Simulation summary

Zn4Se2STe (Cm) by PET-MAD-S 1.6 (machine-learned potential) → mean atomic volume 23.4 Å^3/atom
Mg₂NBr (R3̄m, no. 166) by r2SCAN (remark: doubtful) → hole effective mass (harmonic mean over directions) 0.631 m0
GaAlAsSb (Pmc21) by HSE06 (remark: without LO-TO splitting) → highest-frequency Γ mode without LO–TO splitting 355 cm⁻¹
Sr₂Ag₂AsPO₈ (Amm2, no. 38), uniaxial strain ε = -1% along [010] by r2SCAN → cell length a 7.217 angstrom, lattice parameter b 5.923 angstrom, c-axis length 9.543 angstrom, D_calc 5.087 g cm⁻³, mean nearest-neighbor separation 1.846 angstrom, minimum distance from Ag to its nearest neighbors 2.315 angstrom
TlPd₅As (P4/mmm, no. 123), fixed CdPd₅As cell by r2SCAN → min. optical phonon freq. at Γ (imag. as negative) 82.42 cm⁻¹
ZrV₅W₂ (I4/mmm, no. 139) by HSE06 → calculated energy band gap 0.00 eV
WNb₃SSe₇ (P3m1, no. 156) by HLE17 → density of electronic states g(E) within roughly 0.4 eV on either side of the Fermi level 0.606 states/eV per atom
ZrO2 (P42/nmc) by r2SCAN+D3(BJ) → min. optical phonon freq. at Γ (imag. as negative) 114.2 cm⁻¹, average high-frequency dielectric constant 5.086, isotropically averaged refractive index n(λ → ∞) 2.255, birefringence (n_e − n_o) -0.124; vs measured: electronic permittivity = 4.9 (tetragonal, average over directions); ZrO2 (phase not stated): size of the birefringence = 0.07; ZrO2 (tetragonal, P42/nmc): refractive index = 2.05 (film, visible region, approximate)
LaPd₂B₂C (I4/mmm, no. 139) by MS-PBEl → mean atomic volume 13.4 Å^3/atom
α-quartz silica, at 3 GPa by PET-OMAD-S (machine-learned potential) (remark: without LO-TO splitting) → highest-frequency Γ mode without LO–TO splitting 1115 cm⁻¹; vs measured: SiO2 (P3221) at ambient pressure: highest zone-centre phonon = 1157 cm⁻¹ (1.5 K, infrared reflectivity fit)
Sc4O2SbTe (P-6m2) by vdW-DF2 → E_f -1.80 eV per atom
Ta₄FeCo (I422, no. 97), +4.5% shear deformation between [110] and [001] by r2SCAN (remark: without LO-TO splitting) → highest-frequency Γ mode without LO–TO splitting 304 cm⁻¹
InGa2AsSb2 (P3m1), -4.5% biaxial strain in the (10-10) plane by rSCAN → calculated energy band gap 0.00 eV
LaMo₂B₂N (I4/mmm, no. 139) by r2SCAN → density of electronic states g(E) within roughly 0.2 eV on either side of the Fermi level 0.317 states/eV per atom, Drude plasma energy ħω_p averaged over directions 5.316 eV, ab-plane unscreened plasma frequency 5.492 eV, unscreened plasma frequency along c 4.946 eV, direction-averaged ρλ 12.25 10⁻¹⁶ Ω m², in-plane ρλ product 12.21 10⁻¹⁶ Ω m²
SnGeO₄ (I4̄m2, no. 119), biaxially strained by +2% in the (001) plane, cell otherwise fixed by r2SCAN → strain energy E_s 10.66 meV per atom, avg. in-plane stress (+ = tension) 7.251 GPa
Cs₂HfCl₄Br₂ (C2/m, no. 12), biaxially strained by +3% in the (100) plane, cell otherwise fixed by r2SCAN → min. optical phonon freq. at Γ (imag. as negative) 28.47 cm⁻¹, average high-frequency dielectric constant 2.816, isotropically averaged refractive index n(λ → ∞) 1.678